Computed values

At the GW (G0W0 from PBEsol) level, In3AlP4 (space group P-43m) (+2.4% biaxial strain in the (001) plane, other dimensions held) shows a calculated band gap of 1.3 eV. In experiments on In3AlP4 (alloy, P63mc), the band gap is 2.05 eV (nanostructure, 300 K, cathodoluminescence).

At the PET-MAD-S 1.6 (machine-learned potential) level, Pd2Si (space group Pnnm) (at 5 GPa) shows a volume of 14 Å³/atom. In the lab, Pd2Si (P-62m) at ambient pressure shows a volume of 13.94 Å³/atom (diffraction).

At the LDA level, La2Y2Al2O9 (lanthanum yttrium aluminum oxide) (space group P3m1, No. 156) shows a mean electron effective mass of 0.67 m_e.

At the LDA level, cubic perovskite SnPbO3 (remark: doubtful) shows a mean distance to the nearest neighbour of 2.186 Å.

At the PET-OMat-S (machine-learned potential) level, Li3Au5 (space group P3m1) shows a bulk modulus of 65 GPa.

At the LDA level, YS (space group Fm-3m) (on the lattice of LaS) shows a density of states within about 0.2 eV of the Fermi level of 0.555 states/eV per atom and a mean Fermi velocity of 7.440 10⁵ m/s.

At the LDA level, epsilon-InSe (+3% (0001) biaxial strain, out-of-plane dimension fixed) shows a calculated band gap of 0.0 eV. In experiments on unstrained InSe (P-6m2), the band gap is 1.31 eV (4 K, near-band-edge photoluminescence peak).

At the MACE-MPA-0 (machine-learned potential) level, BiTiO3 (bismuth titanium oxide) (space group R3m, No. 160) shows a lowest optical phonon at the zone centre (negative if imaginary) of 98.12 cm⁻¹.

According to r²SCAN+rVV10, tetragonal SnO (+2.4% (001) biaxial strain, out-of-plane dimension fixed) has a calculated band gap of 0.5 eV. Experiment gives unstrained SnO (P4/nmm) a band gap of 0.7 eV.

According to EAM (force field), ordered W0.25Mo0.75 (space group Pmma, No. 51) has a bulk modulus of 283 GPa.

At the PBE+U level, Mg2NiGaO5 (magnesium nickel gallium oxide) (space group Ima2, No. 46) shows a largest spin moment on one atom of 1.360 μB.

According to r2SCAN, the Li-Tl-Ga-Bi compound LiTl3Ga3Bi (space group P4mm, No. 99) (remark: doubtful) has a density of states within about 0.2 eV of the Fermi level of 0.232 states/eV per atom.

At the PBEsol level, CdZnGa4O8 (space group F-43m) (+1.2% uniaxial strain along [110]) shows a volume of 11 Å³/atom.

According to PBE+D3(BJ), zinc-blende GaAs (space group F-43m) (+1.6% uniaxial strain along [110], other dimensions held) (remark: without LO-TO splitting) has a highest zone-center phonon frequency of 265 cm-1. When unstrained GaAs (F-43m) is measured, the highest zone-centre phonon is 269 cm⁻¹ (far-infrared ellipsometry).

At the MACE-MPA-0 (machine-learned potential) level, Sb4S3Te3 (space group Immm) (remark: doubtful: it relaxed to a cell whose proportions differ from the given one's by over 8%) shows a volume of 28 Å³/atom.

According to PBEsol, GeSi2O6 (space group C222) (+2.4% biaxial strain in the (001) plane, other dimensions held) has an energy relative to the unstrained cell of 12.41 meV/atom and a mean in-plane stress, positive in tension of 5.641 GPa.

According to PBEsol, chalcopyrite AgAlSe2 (space group I-42d) has a volume of 24 Å³/atom. In experiments on AgAlSe2 (I-42d), the volume is 23.83 Å³/atom (diffraction).

At the HSE06 level, Ge4Si3 (space group R3m, No. 160) shows a calculated band gap of 1.0 eV.

At the optB88-vdW level, WS3 (tungsten sulfide) (space group P-421m, No. 113) (at 2 gigapascals) shows a volume of 27 Å³/atom.

According to PBE+U, Fe5La3SiO14 (space group P3, No. 143) has a lattice constant a of 8.253 Å and a lattice constant c of 5.199 Å.

At the PBEsol level, a sheet of Hf3S2Se2Te2 shows a lattice constant a of 3.701 Å, a lattice constant b of 19.31 Å, a mean distance to the nearest neighbour of 2.611 Å, a height between the outermost atoms of 3.861 Å, a shortest distance from Te to its first shell of neighbours of 2.865 Å and a longest distance from Te to its first shell of neighbours of 2.886 Å.

According to PBEsol, ZrSnSe4 (zirconium tin selenide) (space group P-4m2, No. 115) has a formation energy of -0.7 eV/atom.

At the PBE level, BaCaMg4As4 (space group P2/m) (remark: doubtful: it includes the strain energy of another functional's geometry) shows a formation energy of -0.9 eV/atom.

According to PBEsol, Mn (space group I4/mmm, No. 139) has a net magnetic moment of 0.0 μB/atom.

According to GFN1-xTB (tight binding), PbSi3C2Ge2 (space group P3m1, No. 156) has a volume of 17 Å³/atom.

According to r2SCAN, InPb4Te5 (indium lead telluride) (space group I4/mmm, No. 139) (-2% uniaxial strain parallel to [100]) (remark: doubtful: the k-mesh, or the interpolation on it, may be too coarse) has a density of states within about 0.2 eV of the Fermi level of 0.143 states/eV per atom.

At the PBE0@PBE level, zinc-blende InP (space group F-43m, No. 216) shows a calculated band gap of 2.1 eV. In experiments on it, the band gap is 1.3 eV (p-type).

At the mBJ level, AlScSi2O7 (space group C2, No. 5) (remark: doubtful) shows a mean electron effective mass of 6.15 m_e.

At the SevenNet-l3i5 (machine-learned potential) level, CuZn5O6 (copper zinc oxide) (space group P3m1, No. 156) shows a shear modulus (Hill average) of 29.28 GPa, a Young's modulus (Hill average) of 81.55 GPa, an elastic constant C11 of 177.6 GPa, an elastic constant C12 of 117.9 GPa, an elastic constant C13 of 96.16 GPa and an elastic constant C33 of 166.2 GPa.

At the LDA level, W2S3Se (space group P3m1) (remark: doubtful: it includes the strain energy of another functional's geometry) shows a formation energy of -0.9 eV/atom.

According to PBEsol, TaWMoAs3 (tantalum tungsten molybdenum arsenide) (space group P-6m2, No. 187) (keeping the TaWMoP3 lattice) has a mean distance to the nearest neighbour of 2.459 Å and a mean distance from the As site to its 6 nearest neighbours of 2.467 Å.

According to HSE06@PBE, a sheet of W3Se5S (strained +1% along both in-plane axes) (remark: doubtful) has an electron affinity of 3.1 eV.